Calculated properties

formula, symmetry, system, method, remark, result, observed
WSeTe, -, "2D form, isotropic in-plane strain of -2.4%", PET-MAD-S 1.6 (machine-learned potential), -, "energy relative to the unstrained cell 10.83 meV/atom; mean in-plane stress, positive in tension -2.291 N/m", -
Pt₂Ge, No. 194, fixed Co₂Ge cell, GGA-PBE, -, mean distance to the nearest neighbour 2.371 Å; mean distance from the Pt site to its first shell of neighbours 2.566 Å, -
BaMgF₂Br₂, No. 8, -, r²SCAN, -, mean electron mass 0.91 electron masses, -
Li2HgV3O8, P-1, -, PBE+U, -, volume 11.8 Å³ per atom, -
10H-zinc sulfide, -, +3% (101̄0) biaxial strain, GGA-PBE, -, volume 20.9 Å³ per atom, "unstrained ZnS (10-layer polytype, P63mc): volume 19.76 Å³/atom (diffraction)"
Ga2InB3N6, P3m1, -, GGA-PBE, -, volume 9.4 Å³ per atom, -
Ag₂Ti₇Cr₂O₁₉, No. 12, -, PBE+U, -, "calculated gap between filled and empty bands at the mesh's k-points, which can be wider than the band gap (0 if under 0.1 eV) 0.00 eV", -
TaCd3, Pm-3m, -, r²SCAN, -, volume 19.4 Å³ per atom, -
Ru₄Ir, No. 8, -, r²SCAN, -, density of states within about 0.2 eV of the Fermi level 0.738 states/eV per atom, -
TaW₂MoS₈, No. 156, -, GGA-PBE, doubtful: it includes the strain energy of another functional's geometry, energy of formation -0.92 eV per atom, -
ZrTiTa₂Si₄, No. 25, -, PET-OMat-S (machine-learned potential), -, volume 16.2 Å³ per atom, -
RuCo₃Si₈, No. 12, -, GFN1-xTB (tight binding), -, shear modulus (Hill average) 32.76 GPa; Young's modulus (Hill average) 92.05 GPa; Poisson's ratio (Hill average) 0.405; longitudinal speed of sound in a polycrystal 6.513 km/s; transverse speed of sound in a polycrystal 2.602 km/s; elastic Debye temperature 360.9 K, -
CuAu-ordered Ga₂PAs, -, -1% (100) biaxial strain, GGA-PBE, -, lattice constant c 5.568 Å; density 4.649 g/cm³; mean distance to the nearest neighbour 2.406 Å; shortest distance from As to its first shell of neighbours 2.448 Å; longest distance from As to its first shell of neighbours 2.459 Å; strain normal to the (100) plane 0.521 %, -
Ge₂CO₆, No. 5, strained +1.5% in shear between [010] and [100], PET-MAD-S 1.6 (machine-learned potential), -, energy relative to the unstrained cell 0.324 meV/atom; shear stress 0.567 GPa, -
HfCoGa₅, No. 123, +0.5% (001) biaxial strain, MACE-MPA-0 (machine-learned potential), -, volume 16.1 Å³ per atom, -
RuCo₅, No. 38, +1.5% (100) biaxial strain, GGA-PBEsol, -, "density of states within about 0.2 eV of the Fermi level 1.155 states/eV per atom; spin polarisation near the Fermi level -13.40 %; largest spin moment on one atom 1.679 μB; mean in-plane stress, positive in tension 7.192 GPa", -